Calculated properties

With DFT (r2SCAN), we obtain for rhombohedral TiSi4C5 [R3m] a calculated band gap of 1.32 eV.

Calculations on trigonal Ga3AsP2 [P3m1] with SevenNet-0 (machine-learned potential) yield a volume of 21.7 Å³/atom.

With DFT (LDA), we obtain for GaAlAs2 [Cm] a calculated band gap of 0.96 eV.

With DFT-PBEsol, we obtain for tetragonal InAu [P4/mmm] (relaxed from Cmmm) an energy relative to the P4/mmm structure of -0.13 meV/atom, a shear modulus (Hill average) of 17.11 GPa, a Young's modulus (Hill average) of 48.64 GPa, an elastic constant C11 of 119.8 GPa, an elastic constant C12 of 97.77 GPa and an elastic constant C13 of 88.03 GPa.

With DFT-PBEsol, we obtain for rhombohedral ZrHfSe4 [R-3m] a volume of 21.1 Å³/atom.

In the lab, MgZnO2 (alloy, P63mc) shows a band gap of 4.5 eV (film). Calculations on MgZnO2 [P3m1] (at 5 GPa) with HSE06@PBE yield a calculated smallest direct gap of 3.721 eV.

Calculations on hexagonal SnMoTe4 [P-6m2] with DFT (LDA) (remark: doubtful: it includes the strain energy of another functional's geometry) yield a formation energy of -0.07 eV/atom.

With DFT (r2SCAN), we obtain for tetragonal SnGeSi14 [P-42m] (+1.5% [001] uniaxial strain) an energy relative to the unstrained cell of 1.918 meV/atom and a uniaxial stress, positive in tension of 1.943 GPa.

With PET-OMat-S (machine-learned potential), we obtain for a sheet of PbSnNF (-2.4% biaxial strain in its plane) (remark: doubtful: it relaxed to a cell whose proportions differ from the given one's by over 8%) an energy relative to the unstrained cell of 7.500 meV/atom and a mean in-plane stress, positive in tension of -1.454 N/m.

Calculations on a two-dimensional crystal of ReVS4 (biaxially strained in plane by +1%) with BLYP yield a mean electron effective mass of 0.54 m_e.

Calculations on monoclinic Ga3AlInSb5 [Pm] (+1% [001] uniaxial strain) with CHGNet 0.3.0 (machine-learned potential) yield an energy relative to the unstrained cell of 0.040 meV/atom and a uniaxial stress, positive in tension of 0.145 GPa.

Calculations on trigonal Ge2VBiS5 [P3m1] (under an applied pressure of 1.5 GPa) with rVV10 yield a change in volume of -2.905 %.

Calculations on rhombohedral Cs6OCl4 [R-3c] with LAK (remark: doubtful) yield a hole mass (harmonic mean over directions) of 5.715 m_e.

Calculations on K3S2O [P3] (+0.8% biaxial strain in the (0001) plane) with DFT-PBE yield a volume of 27.5 Å³/atom.

With DFT-PBE, we obtain for orthorhombic Sn4Ag6CdLi5 [Fmm2] a density of states within about 0.4 eV of the Fermi level of 0.278 states/eV per atom.

With PET-OMAD-S+D3(BJ) (machine-learned potential), we obtain for trigonal ZnGeN2 [P3m1] a lowest optical phonon at the zone centre (negative if imaginary) of 117.6 cm⁻¹.

Calculations on monoclinic Pt7TiSi5Ge3 [Pm] with PET-OMat-S (machine-learned potential) yield a volume of 16.0 Å³/atom.

With DFT-PBEsol, we obtain for a sheet of HfZrSe10 (-0.5% biaxial strain in its plane) a work function of 4.95 eV.

Calculations on OsAl2 [I4/mmm] (-0.8% biaxial strain in the (001) plane) with DFT-PBE yield a strain normal to the (001) plane of 0.571 %.

Calculations on monoclinic Nb4AsP3 [C2] (+2.4% strain along [010], no Poisson relaxation) with DFT-PBE yield an energy relative to the unstrained cell of 6.871 meV/atom and a uniaxial stress, positive in tension of 5.636 GPa.

In experiments on unstrained CuCl (F-43m), the highest zone-centre phonon is 173 cm⁻¹ (single crystal, 80 K, Raman). With GFN1-xTB (tight binding), we obtain for wurtzite CuCl [P63mc] (+3% biaxial strain in the (0001) plane) (remark: without LO-TO splitting) a highest zone-center phonon frequency of 247 cm-1.

With PBE+D3(BJ), we obtain for tetragonal Mg2CaLi [P4/mmm] ((001) in-plane biaxial strain of +2.4%) a density of states within about 0.2 eV of the Fermi level of 0.549 states/eV per atom and a mean in-plane stress, positive in tension of 1.086 GPa.

In experiments on ZrC (Fm-3m), the volume is 12.98 Å³/atom (298 K, diffraction). With DFT-PBEsol, we obtain for hexagonal ZrC [P6_3mc] (initial space group P63mc, form 2) a volume of 15.9 Å³/atom.

With DFT (r2SCAN), we obtain for 9R Li [R-3m] a density of states within about 0.2 eV of the Fermi level of 0.460 states/eV per atom and a mean Fermi velocity of 8.349 10⁵ m/s.

With DFT-PBE, we obtain for triclinic Nb2ScYO8 [P1] (-1.5% strain along [010], no Poisson relaxation) an energy relative to the unstrained cell of 2.494 meV/atom and a uniaxial stress, positive in tension of -4.183 GPa.

With DFT-PBE, we obtain for Pb3ZrTi2O9 [Cmm2] (at 2.5 GPa) a lattice constant a of 5.606 Å, a density of 7.770 g/cm³, a mean distance to the nearest neighbour of 2.025 Å and a longest distance from Zr to its first shell of neighbours of 2.094 Å.

With DFT-PBEsol, we obtain for orthorhombic Sc2YLuO6 [Imm2] a mean electron effective mass of 0.58 m_e.

With DFT-PBE, we obtain for rhombohedral HgCd6Te7 [R3m] (-1.5% [0001] uniaxial strain) a lattice constant a of 4.713 Å, a lattice constant c of 79.17 Å, a density of 5.785 g/cm³, a mean distance to the nearest neighbour of 2.858 Å, a shortest distance from Te to its first shell of neighbours of 2.855 Å and a longest distance from Te to its first shell of neighbours of 2.876 Å.

With PW91, we obtain for CoPdB [Ima2] a net magnetic moment of 0.25 μB/atom.

Calculations on orthorhombic ZnMg3O4 [Pmmm] (-3% strain along [100], no Poisson relaxation) with DFT-PBEsol (remark: without LO-TO splitting) yield a highest zone-center phonon frequency of 591 cm-1.

Calculations on MgPb3Se2Te2 [P3m1] with GLLB-SC yield a calculated band gap of 1.60 eV.

As measured, CdS (P63mc) at ambient pressure has a band gap of 2.4 eV (295 K). Calculations on greenockite (CdS) (under an applied pressure of 3 GPa) with revPBE yield a calculated smallest direct gap of 1.357 eV.